Calculated properties

## Sc2Te3 (P2/m)
r2SCAN+rVV10 results
area-averaged γ of the equilibrium crystal shape (ECS): 0.47 J/m2
area fraction of the dominant facet family in the Wulff shape: 33 %
Wulff shape flatness: 1.36
elongation ratio of the Wulff shape: 1.2
equilibrium crystal shape (ECS) sphericity Ψ: 0.85
5 nm particle formation energy: -1.289 eV per atom

## CuBe2GaTe4 (I-4), hydrogen interstitial (H(i))
r2SCAN, against HSE06's band edges results
donor level below the CBM: 0.84 eV
EA − EV: 0.78 eV
deepest defect level measured from the nearest band edge: 0.78 eV
formation energy of interstitial H⁺ with the Fermi level at the valence band maximum: 1.34 eV

## RaCuO2 (P4/mmm)
r2SCAN+U results
crystallographic density Dx: 8.26 g/cm³

## Sr3Al2Hf2SiO12 (I41/acd), site: Sr2
an estimate of Ce³⁺'s light (PBEsol ΔSCF and a learned potential's force constants, scaled to measurement) results
estimated Ce³⁺ 5d–4f photoluminescence (PL) energy: 2.60 eV

## ordered Sn0.75Ge0.25S2 (P-3m1)
r2SCAN+rVV10 results
V/N: 22.3 A^3/atom

## Sr3BiN (Pm-3m)
DD-r2SCANH with spin-orbit coupling results
DD-r²SCANH Eg(min. direct) − Eg(fundamental): 0.00 eV

## WRu2Zn (Fm-3m), face: (1 0 0)
a learned potential, on slabs that it relaxed and DFT didn't results
weighted surface energy ⟨γ⟩ from the Wulff construction (slabs optimised with an ML potential, not with DFT): 3.28 J/m2
surface area share of the dominant form in the equilibrium morphology (slabs relaxed by ML potential, not DFT): 62 %
equilibrium crystal shape (ECS) flatness (slabs relaxed by ML potential, not DFT): 1
Wulff shape elongation (MLIP-relaxed slabs, no DFT relaxation): 1
Wulff particle sphericity Ψ (surface slabs relaxed by a machine-learning force field, not DFT): 0.96
Wulff area fraction of {100} from slabs relaxed with a machine-learned potential and not with DFT: 1 %

## Ag3ScSb2S6 (R3), (10-17) surface
r2SCAN+rVV10 results
specific surface energy: 0.51 J/m2

## LaSiAsO6 (P312), (11-20) surface
r²SCAN results
specific surface energy: 1.12 J/m2

## TbAlSi2 (P-3m1)
r²SCAN results
formation energy: -0.51 eV per atom

## Y5GaTe4 (I4/m)
r2SCAN+rVV10 results
calculated bandgap: 0.00 eV

## Mg8Ni5O16 (Pmmm)
HSE results
calculated bandgap: 2.02 eV

## Li4MoO5 (C2/c)
r2SCAN+U results
formation energy: -2.26 eV per atom

## Sr3Nb2O8 (R-3m)
HSE results
calculated bandgap: 5.86 eV

## CoRhGa2 (Fm-3m)
GGA-PBEsol results
crystallographic density Dx: 9.98 g/cm³
energy above the lowest-energy combination of other phases: 38 meV per atom
density of states at the Fermi level: 0.43 per eV per atom

## Ba3YIn2O4 (P21/m)
r²SCAN results
crystallographic density Dx: 5.78 g/cm³
energy above the lowest-energy combination of other phases: 60 meV per atom
cohesive energy (E_coh): 5.07 eV per atom
density of states at the Fermi level: 0.06 per eV per atom

## Na2TiTeO6 (R3)
r²SCAN results
net spin moment: 0.00 μB/atom

## Sn2GeS3 (Pnma)
r2SCAN+rVV10 results
V/N: 23.5 A^3/atom

## NbW2B (Cmcm), (131) surface
GGA-PBEsol results
specific surface energy: 3.69 J/m2

## RbNd2PTe2 (P-3m1)
r2SCAN+rVV10 results
bulk modulus B0: 42 GPa

## PtGaSi (P4/nmm)
r²SCAN results
V/N: 16.6 A^3/atom

## LaCu3Ga2Rh2O12 (Pn-3)
r²SCAN results
V/N: 10.1 A^3/atom

## Ce11BiO24 (P2/m)
r²SCAN results
net spin moment: 0.00 μB/atom

## Ag2CuPSe4 (I-4), (101) surface
r2SCAN+rVV10 results
remark: may be polar
specific surface energy: 0.49 J/m2

## HfPt5Ge (P4/mmm)
r²SCAN results
net spin moment: 0.00 μB/atom

## Ba2InVO6 (Fm-3m), ion: H, by: interstitial, directions: 3
a search for hops corrected in HSE06 (with a learned potential, which alone relaxed some or all structures) results
HSE06 hydrogen interstitial migration energy for three-dimensional diffusion: 0.61 eV

## VPt8 (I4/mmm), (301) surface
GGA-PBEsol results
work function φ: 5.59 eV

## LuBiS3 (C2/m)
HSE results
calculated bandgap: 2.38 eV

## Sr3YAlNb4SiO14 (P21), interstitial H
the study of a defect (r2SCAN, against HSE06's band edges) results
defect formation enthalpy at mid-gap EF under the growth conditions most favourable to the defect: 0.40 eV

## La8CuNi3O16 (C2/m), element: O
r2SCAN+U results
surface V_O formation energy: 3.34 eV

## Y2ZnSe4 (Pnma)
r2SCAN+rVV10 results
calculated bandgap: 2.25 eV

## LiAl5As4TeSe (Pmc21)
r2SCAN+rVV10 results
net spin moment: 0.00 μB/atom